Computed values

Task: estimate the PBEsol result for the (1 1 0) facet of B1 InN (9.8 Å thick film).
Answer: mean distance to the closest neighbouring atom 2.246 angstrom, height difference between the highest and lowest nuclei in the film 8.145 angstrom and minimum atomic pair distance r_min 2.191 angstrom

Task: estimate the PBEsol result for the (100) surface of Pb5Se3Te2 [C2/m] (12.7 Å film).
Answer: CBM depth below vacuum 3.9 eV

Q: What does PET-MAD-S 1.6 (machine-learned potential) give for a neutral Zn-on-Te antisite in rhombohedral S1 Te1 Zn2 [R3m] (28-atom supercell, referenced to the pure elements)?
A: The ΔE_f is 3.1 eV.

Task: estimate the r²SCAN result for CuAu-ordered AlGaAs₂ [P4̄m2].
Answer: largest normal-mode wavenumber at the simulation cell's Brillouin-zone center 374.5 cm^-1 and alloy formation enthalpy from the F4̄3m parent compounds GaAs and AlAs 4.118 meV atom⁻¹

Q: What does PW91 give for the (101̄0) facet of trigonal Al2 Zn1 [P3̄m1] (12.1 Å thick film) (remark: doubtful: it includes the strain energy of another functional's geometry)?
A: The γ_surf is 0.8 J m-2.

Task: estimate the MS2 result for the (11-20) surface of GaAlNP [P3m1] (8.6 Å film) (remark: doubtful: it includes the strain energy of another functional's geometry).
Answer: γ_surf 0.4 J m-2

Q: What does PBE give for Y4As2S3 [P-6m2]?
A: The volume is 26 Å³ per atom.

Task: estimate the PBEsol result for Zn at the Si position (site 1 of 2) in orthorhombic Ni1 Si2 Ti1 [Pmm2] (sublattice concentration 1/16).
Answer: density of states within about 0.4 eV of the Fermi energy 0.525 states/eV per atom

Q: What does PBEsol give for S substituting for P in Sn4As3P [Pm-3m] (1 in 4) (remark: doubtful: it includes the strain energy of another functional's geometry)?
A: The ΔE_sub is -0.9 eV.

Task: estimate the RPBE result for the (1 0 0) facet of tetragonal Nb1 O4 V1 [I4̄m2] (3.9 Å thick film).
Answer: density of states within about 0.2 eV of the Fermi energy 0.407 states/eV per atom, spin polarization P close to the Fermi level 74.25 % and maximum spin magnetic moment on a single atom 1.476 μB

Q: What does LDA (VWN) give for cubic Fe1 Ru1 [Pm3̄m]?
A: The density of states within about 0.2 eV of the Fermi energy is 1.427 states/eV per atom, the Fermi velocity averaged over the Fermi surface is 3.646 10⁵ m/s, the spin polarization P close to the Fermi level is -21.48 % and the maximum spin magnetic moment on a single atom is 2.452 μB.

Q: What does PET-OMat-S (machine-learned potential) give for the (112̄0) facet of hexagonal Hf1 N2 Zr1 [P6̄m2] (9.5 Å thick film)?
A: The γ_surf is 1.9 J m-2.

Task: estimate the PBE result for the (010) surface of NiAl2 [P21/m] (5.6 Å film).
Answer: vacuum work function 4.2 eV

Q: What does PBE give for the (112̄0) facet of trigonal Cd1 Hg1 S1 Te1 [P3m1] (8.7 Å thick film)?
A: The ionization potential is 5.5 eV.

Q: What does HSE06 give for the neutral Ge self-interstitial in trigonal Ge1 S4 Se4 Sn3 [P3̄m1] (36 atoms/cell) (remark: doubtful)?
A: The computed largest energy gap near the Fermi level is 0.522 eV.

Q: What does PBEsol give for the (112̄0) facet of rhombohedral Al1 N2 Sc1 [R3̄m] (6.1 Å thick film)?
A: The ionization potential is 3.9 eV.

Q: What does revPBE+D3 give for the (110) surface of antifluorite Na2S [Fm-3m] (7.0 Å film) (remark: doubtful: it includes the strain energy of another functional's geometry)?
A: The γ_surf is 0.6 J m-2.

Q: What does HSE06@PBE give for a free-standing 2D crystal of rhombohedral Ga2 Se1 Te1 [R3m] (1 monolayer) (remark: doubtful)?
A: The ionization potential is 5.8 eV.

Q: What does r²SCAN give for B substituting for Be in NaBeAs [P63/mmc] (1 in 8)?
A: The total spin moment m_s of the cell is 1 μB and the maximum spin magnetic moment on a single atom is 0.264 μB.

Task: estimate the PET-OMat-S (machine-learned potential) result for the (0 1 0) facet of monoclinic Au2 Ge1 Na2 Pb1 [Cm] (4.6 Å thick film).
Answer: γ_surf 0.4 J m-2

Task: estimate the PBEsol result for tetragonal As1 In3 Sb2 [I4̄m2].
Answer: a-axis length 4.520 angstrom and lattice parameter c 19.07 angstrom

Task: estimate the r²SCAN result for Se at the Sb position in rhombohedral Ag4 Sb2 Sr1 [R3̄m] (sublattice concentration 1/8).
Answer: ΔE_sub -0.4 eV

Q: What does LDA give for Ga2Al3As5 [R3m]?
A: The hole effective mass m_h* harmonically averaged over directions is 0.122 m0.

Task: estimate the HSE06@PBE result for triclinic Al3 As2 Ga1 P2 [P1].
Answer: computed largest energy gap near the Fermi level 2.103 eV and computed energy of the lowest unoccupied state relative to the highest occupied state 2.103 eV

Q: What does optB88-vdW give for a free-standing 2D crystal of rhombohedral S3 Sb2 [R3̄m] (1 monolayer)?
A: The hole effective mass m_h* harmonically averaged over directions is 0.869 m0.

Q: What does PBEsol give for a neutral C monovacancy (site 1 of 5) in trigonal C1 Si1 [P3m1] (40 atoms/cell)?
A: The avg. 1NN radial relaxation around the defect (+ outward, − inward) is 0.029 angstrom and the largest host-atom relaxation distance is 0.060 angstrom.

Task: estimate the PBEsol result for a free-standing 2D crystal of rhombohedral Br6 Ni1 Sn1 [R3] (thickness of 2 layers).
Answer: total magnetic moment per atom 0.2 Bohr magnetons per atom

Q: What does r2SCAN+rVV10 give for tetragonal Ga1 In1 N2 [P4̄m2] (with -0.5% equibiaxial strain parallel to (001) in the ordered crystal's frame)?
A: The computed largest energy gap near the Fermi level is 0.640 eV and the computed energy of the lowest unoccupied state relative to the highest occupied state is 0.640 eV.
Experimentally, In0.5Ga0.5N (alloy, wurtzite, P63mc) has a band gap of 1.75 eV (film, 295 K, optical absorption).

Task: estimate the PBEsol result for the (1 1 1) facet of cubic K [Im3̄m] (9.0 Å thick film).
Answer: γ_surf 0.1 J m-2
Experiment gives K (Im-3m) a mean surface energy of 0.12 J/m².

Q: What does WC give for a neutral Bi monovacancy in cubic Li₃Bi (32 atoms/cell) (remark: doubtful: the moment doesn't fit the electron count, so bands are partly filled on this k-mesh)?
A: The total spin moment m_s of the cell is 0.556 μB and the maximum spin magnetic moment on a single atom is 0.004 μB.

Q: What does PBE give for the (1 1 0) facet of cubic SrCl₂ (17.1 Å thick film) (remark: doubtful: it includes the strain energy of another functional's geometry)?
A: The γ_surf is 0.3 J m-2.

Q: What does PBE give for a (100)-oriented film of Mo1 Si4 W1 (approximately 9 Å in thickness, {110}-oriented with respect to the parent tetragonal axes)?
A: The a-axis length is 4.558 angstrom, the b-axis lattice constant is 7.870 angstrom, the mean distance to the closest neighbouring atom is 2.541 angstrom and the thickness between the outermost atoms is 6.883 angstrom.